DFT results

DFT-PBE gives LaRh2Si2 in I4/mmm a DOS near E_F (about ±0.2 eV) of 0.540 states/eV per atom.
DFT-r2SCAN predicts that anti-CdI2-type silver(I) oxide has a DOS near E_F (about ±0.2 eV) of 0.585 states/eV per atom, a mean magnitude of the group velocity on the Fermi surface of 3.815 10⁵ m/s, a direction-averaged Drude plasma frequency of 4.574 eV, an in-plane Drude plasma frequency of 4.541 eV, an unscreened plasma frequency along c of 4.639 eV and a product of resistivity and electron mean free path, averaged over directions of 11.39 10⁻¹⁶ Ω m².
DFT-PBE predicts that TiWCN in P4/mmm has a DOS near E_F (about ±0.2 eV) of 0.473 states/eV per atom.
DFT-PBEsol predicts that blue gold (In2Au) (pressure: 4 GPa) has a DOS near E_F (about ±0.2 eV) of 0.323 states/eV per atom, a mean magnitude of the group velocity on the Fermi surface of 11.84 10⁵ m/s, a direction-averaged Drude plasma frequency of 7.636 eV and a product of resistivity and electron mean free path, averaged over directions of 10.74 10⁻¹⁶ Ω m².
DFT-PBE gives TiWC in P3m1 a DOS near E_F (about ±0.2 eV) of 0.323 states/eV per atom and a mean magnitude of the group velocity on the Fermi surface of 2.213 10⁵ m/s.
DFT-PBE gives cubic CoTi2 intermetallic in Fm-3m a DOS near E_F (about ±0.2 eV) of 1.018 states/eV per atom.
DFT (LDA) predicts that antifluorite magnesium stannide has a DOS near E_F (about ±0.2 eV) of 0.072 states/eV per atom.
r2SCAN+D3(BJ) gives tetragonal ruthenium diselenide in P4_2/mnm a DOS near E_F (about ±0.2 eV) of 0.438 states/eV per atom.
DFT-r2SCAN predicts that rock-salt ZrN in Fm-3m (+1.5% uniaxial strain along [110]) has a DOS near E_F (about ±0.2 eV) of 0.326 states/eV per atom, a mean magnitude of the group velocity on the Fermi surface of 10.30 10⁵ m/s, a direction-averaged Drude plasma frequency of 8.795 eV, a product of resistivity and electron mean free path, averaged over directions of 6.814 10⁻¹⁶ Ω m², an energy relative to the unstrained structure of 2.704 meV per atom and an axial stress under uniaxial loading (tensile positive) of 4.962 GPa. In experiments on ZrN (Fm-3m), the plasma energy is 8.08 eV (film, Drude-Lorentz fit to a published dielectric function).
DFT-r2SCAN gives tetragonal InCu intermetallic in P4/nmm a DOS near E_F (about ±0.2 eV) of 0.368 states/eV per atom and a mean magnitude of the group velocity on the Fermi surface of 11.69 10⁵ m/s.
DFT-PBE predicts that hexagonal TaNbB2 (tantalum niobium boride) in P-6m2 (keeping the TaNbC2 lattice) has a DOS near E_F (about ±0.2 eV) of 0.177 states/eV per atom and a mean magnitude of the group velocity on the Fermi surface of 4.383 10⁵ m/s.
DFT-PBEsol predicts that tetragonal Mo2RhPt intermetallic in P4mm has a DOS near E_F (about ±0.2 eV) of 0.639 states/eV per atom, a mean magnitude of the group velocity on the Fermi surface of 4.863 10⁵ m/s, a G_Hill of 103.2 GPa, an E_VRH of 276.0 GPa, a second-order elastic constant C11 of 521.7 GPa and a second-order elastic constant C12 of 106.0 GPa.
DFT-PBE predicts that hexagonal LaCdGe (lanthanum cadmium germanide) in P6_3/mmc (keeping the LaAuGe lattice) has a DOS near E_F (about ±0.2 eV) of 0.725 states/eV per atom.
r2SCAN+SOC gives hexagonal TaInS2 (tantalum indium sulfide) in P-6m2 a DOS near E_F (about ±0.2 eV) of 0.334 states/eV per atom and a mean magnitude of the group velocity on the Fermi surface of 5.257 10⁵ m/s.
DFT-PBEsol predicts that trigonal MoWCSi in P3m1 has a DOS near E_F (about ±0.2 eV) of 0.344 states/eV per atom, a mean magnitude of the group velocity on the Fermi surface of 4.411 10⁵ m/s, a G_Hill of 172.9 GPa, an E_VRH of 432.0 GPa, a second-order elastic constant C11 of 450.2 GPa and a second-order elastic constant C12 of 178.0 GPa.
LDA (VWN) gives TaP in P-6m2 a DOS near E_F (about ±0.2 eV) of 0.150 states/eV per atom and a mean magnitude of the group velocity on the Fermi surface of 4.008 10⁵ m/s.
DFT-r2SCAN predicts that trigonal AgAl intermetallic in P-3m1 (remark: doubtful) has a DOS near E_F (about ±0.2 eV) of 0.235 states/eV per atom.
DFT (LDA) predicts that trigonal CaZn2Sb2 (calcium zinc antimonide) in P-3m1 (under biaxial strain of -1.5% in the (0001) plane, other dimensions fixed) has a DOS near E_F (about ±0.2 eV) of 0.025 states/eV per atom, an energy relative to the unstrained structure of 4.621 meV per atom and a ⟨σ_∥⟩ (tension positive) of -2.176 GPa.
DFT-PBEsol gives rhombohedral TiTaSi2 (titanium tantalum silicide) in R-3m a DOS near E_F (about ±0.2 eV) of 0.603 states/eV per atom, a mean magnitude of the group velocity on the Fermi surface of 4.060 10⁵ m/s, a G_Hill of 48.12 GPa, an E_VRH of 129.9 GPa, a second-order elastic constant C11 of 211.4 GPa and a second-order elastic constant C12 of 88.85 GPa.
DFT-r2SCAN gives fluorite-type Ga2Pt in Fm-3m ([110]–[001] shear strain: +3.38%) a DOS near E_F (about ±0.2 eV) of 0.359 states/eV per atom, a mean magnitude of the group velocity on the Fermi surface of 11.07 10⁵ m/s, a direction-averaged Drude plasma frequency of 8.481 eV, a product of resistivity and electron mean free path, averaged over directions of 8.126 10⁻¹⁶ Ω m², an energy relative to the unstrained structure of 2.050 meV per atom and a τ of 1.042 GPa.
DFT-PBEsol predicts that tetragonal NbSiC2 in P-4m2 has a DOS near E_F (about ±0.2 eV) of 0.644 states/eV per atom, a mean magnitude of the group velocity on the Fermi surface of 3.428 10⁵ m/s, a G_Hill of 49.06 GPa, an E_VRH of 135.9 GPa, a second-order elastic constant C11 of 344.4 GPa and a second-order elastic constant C12 of 89.21 GPa.
DFT-r2SCAN predicts that L12 SnPt3 (pressure: 2 GPa) has a DOS near E_F (about ±0.2 eV) of 0.273 states/eV per atom and a mean magnitude of the group velocity on the Fermi surface of 3.271 10⁵ m/s.
DFT-r2SCAN gives RhAl in P63/mmc a DOS near E_F (about ±0.2 eV) of 0.642 states/eV per atom, a G_Hill of 73.80 GPa, an E_VRH of 196.0 GPa, a second-order elastic constant C11 of 280.5 GPa, a second-order elastic constant C12 of 102.8 GPa and a second-order elastic constant C13 of 154.9 GPa.
DFT (LDA) gives full-Heusler Ga2IrLi a DOS near E_F (about ±0.2 eV) of 0.379 states/eV per atom and a mean magnitude of the group velocity on the Fermi surface of 8.292 10⁵ m/s.